K6Ti2O7 (P21/c), (10-2) surface plane | r2SCAN | ionization potential: 3.92 eV
Mg2In2Se4S (P-3m1) | r2SCAN+rVV10 | mean free path above which phonons carry half of the heat at 300 K (Boltzmann transport, r²SCAN): 25.1 nm | four-phonon scattering fraction for heat-carrying modes at 300 K from the Boltzmann transport equation with r2SCAN: 18.2 %
spinel cadmium aluminate (Fd-3m) | r2SCAN | theoretical density: 5.21 g/cm^3 | decomposition energy ΔEd (compound minus competing phases): 28 meV per atom | atomization energy per atom: 5.50 eV atom⁻¹
Cd(VO)2(PO4)2 (Fdd2) | r2SCAN+U | average volume per atom: 10.9 Å³ per atom [experiment: volume 10.93 Å³/atom (diffraction)]